Computed values

DFT-r2SCAN gives a silver dopant on a rhodium site (Ag_Rh) (next to 8 Rh and 4 V) in VRh6Ga (space group P4/mmm) (1 in 24) a substitution energy E_sub of 1.34 eV.
r²SCAN+rVV10 predicts that UO3(1 0 0) surface (space group P2_12_12_1) (7.8 Å film) has a VBM depth below vacuum of 7.66 eV.
DFT-r2SCAN predicts that neutral tellurium on the zinc site (Te_Zn) (next to 1 S, 1 Se and 2 Te) in ordered ZnS0.125Se0.125Te0.75 (space group Pmm2) (32-atom cell) has an average displacement of first-nearest-neighbor atoms away from the defect site of 0.259 Å and a largest host-atom relaxation distance of 0.549 Å.
DFT-r2SCAN gives Tl3Sb2AsTe6 (space group C2/m) a mean atomic volume of 33.1 Å³ per atom.
LDA+SOC predicts that Ru7Rh2Pt5 (space group P3m1) has a N(E) within ~0.4 eV of E_F of 1.197 states/eV per atom.
DFT-PBEsol predicts that η-AuSn4(0 1 0) surface (space group Ccce) (11.7 Å film) (remark: doubtful) has a N(E) within ~0.2 eV of E_F of 0.508 states/eV per atom.
DFT (LDA) predicts that an ultrathin sheet of Ta2Te2Se (space group C2/m) (1 layer) has a N(E) within ~0.2 eV of E_F of 0.481 states/eV per atom.
DFT-PBEsol predicts that an iron dopant on a copper site (Fe_Cu) (4-fold site) in Mn3Cu3Se8 (space group R-3m) (1 in 6) has a cell parameter a of 7.060 Å, a lattice parameter c of 17.93 Å, a mean distance between the dopant and its 4 nearest neighbours of 2.288 Å and a relative change in mean atomic volume of -0.439 %.
DFT-HSE06 gives a neutral selenium vacancy defect (v_Se) in Rb2SeF4Br2 (space group I4/mmm) (36-atom cell) (remark: doubtful) a calculated largest gap near E_F of 2.495 eV and a calculated energy of the lowest unoccupied state relative to the highest occupied state of 2.495 eV.
DFT-HSE06 predicts that RuIr2Cu2Al4(1 0 0) surface (space group I-4m2) (4.0 Å film) has a VBM depth below vacuum of 4.48 eV.
DFT-r2SCAN predicts that IrAlO4 (space group Cmmm) has a cell parameter a of 6.223 Å, a unit-cell edge length b of 6.293 Å, a lattice parameter c of 3.011 Å, a ρ of 7.976 g/cm3, a nearest-neighbor distance averaged over all atoms of 1.910 Å and a separation of the closest pair of atoms of 1.901 Å.
r²SCAN+SOC predicts that the (100) surface of Ag3Zn4Al4 (space group P-1) (14.1 Å film) (remark: doubtful: it includes the strain energy of another functional's geometry) has a γ_surf of 1.06 J/m².
r²SCANh predicts that AgCuZnSnSe4 (space group I-4) (remark: doubtful) has a calculated largest gap near E_F of 0.758 eV. As measured, AgCuZnSnSe4 (alloy, I-4) has a band gap of 1.12 eV (film).
DFT-HSE06 predicts that an iridium dopant on a cobalt site (Ir_Co) (3-fold site) in Co5B2Si (space group Fmmm) (1 in 20) (remark: doubtful: the cell isn't fully relaxed) has a substitution energy E_sub of -0.69 eV.
DFT-HSE06 gives a sheet of CrCl3 a net magnetization of 0.75 Bohr magnetons per atom.
rev-vdW-DF2 gives Sb substituting for Sn (next to 6 S) in Sn2S3Se (space group P3m1) (1 in 8) a substitution energy E_sub of 0.91 eV.
DFT-r2SCAN predicts that Na substituting for Pt in VPt3 (space group Pm-3m) (1 in 24) has a N(E) within ~0.4 eV of E_F of 0.830 states/eV per atom, a near-E_F spin polarization of 64.31 %, a total magnetization of the cell of 11.01 μ_B and a maximum local spin moment of 1.799 μ_B.
DFT-PBEsol predicts that neutral titanium on the aluminum site (Ti_Al) in TiIrCuAl (space group F-43m) (32-atom cell, from the pure elements) has a formation enthalpy of 0.47 eV.
SOGGA predicts that a (100)-oriented film of Cs2MoOF5 (about 10 Å thick ({110} on the underlying cubic axes)) has a VBM depth below vacuum of 4.16 eV.
DFT-r2SCAN predicts that a neutral Y vacancy (8-fold site) in Mg3Y2 (space group P4/mmm) (40-atom cell) has an average displacement of first-nearest-neighbor atoms away from the defect site of -0.214 Å and a largest host-atom relaxation distance of 0.248 Å.
DFT-HSE06 gives a palladium dopant on an aluminum site (Pd_Al) in MoSi2-type Au2Al (1 in 9) a N(E) within ~0.4 eV of E_F of 0.221 states/eV per atom.
TM gives Mg2Ir2Si(1 0 0) surface (space group P4/mbm) (9.1 Å film) (remark: doubtful) a N(E) within ~0.2 eV of E_F of 0.495 states/eV per atom.
DFT-r2SCAN predicts that ordered SnS0.5SeTe0.5 (space group Imm2) has a mean atomic volume of 28.1 Å³ per atom.
DFT-r2SCAN predicts that In5P3Sb2 (space group Imm2) has a cell parameter a of 4.353 Å, a unit-cell edge length b of 21.88 Å, a lattice parameter c of 6.131 Å, a ρ of 5.180 g/cm3, a nearest-neighbor distance averaged over all atoms of 2.608 Å and an avg. distance from In to its 4 NNs of 2.672 Å.